[WC] orthorhombic Zr12Mn2CuAu (space group Cmmm): theoretical energy band gap = 0.00 eV
[HISS] Cs2AgCl7 (space group I4/mmm), (010) surface, 11.3 Å film: theoretical energy band gap = 2.19 eV
[r²SCAN] monoclinic BaSbAs (space group P21/m), (0 1 0) face, 6.4 Å film: theoretical energy band gap = 0.00 eV
[HSE] orthorhombic TiMo3 (space group Immm), (0 1 0) face, 4.4 Å film: theoretical energy band gap = 0.00 eV
[optB86b-vdW] orthorhombic SrPd5Bi2 (space group Immm), (0 0 1) face, 17.2 Å film: theoretical energy band gap = 0.00 eV
[LDA] monoclinic LuO2 (space group C2/m): theoretical energy band gap = 3.76 eV
[HSE12s] monoclinic LaZrTe3 (space group C2/m), (0 0 1) face, 9.4 Å film: theoretical energy band gap = 0.00 eV
[PBEsol+DMFT] Ta4Co3Ru5Al4 (space group P-43m): theoretical energy band gap = 0.00 eV
[GGA-PBEsol] cubic IrAsTe (space group P213), (0 0 1) face, 15.4 Å film: theoretical energy band gap = 0.29 eV
[SCAN0] YGa2AlN4 (space group Pmm2): theoretical energy band gap = 3.78 eV
[GGA-PBEsol] monoclinic Cs4IrO4 (space group C2/m), (0 1 0) face, 10.0 Å film: theoretical energy band gap = 0.00 eV
[GGA-PBEsol] cubic ScAu2Zn (space group Fm-3m), (1 1 0) face, 9.2 Å film: theoretical energy band gap = 0.00 eV
[GGA-PBEsol] HgSb2, (110) surface slab, about 10 Å thick, with Bi for the outermost Sb: theoretical energy band gap = 0.00 eV
[evGW@r²SCAN] monoclinic Cd4Te2SSe (space group Cm): theoretical energy band gap = 1.44 eV
[HSE] monoclinic MoP2 (space group P21): theoretical energy band gap = 0.00 eV; vs expt.: MoP2 (orthorhombic Cmc21): band gap = 0 eV (metallic, no gap)
[GGA-PBEsol] cubic VRu2Zn (space group Fm-3m): theoretical energy band gap = 0.00 eV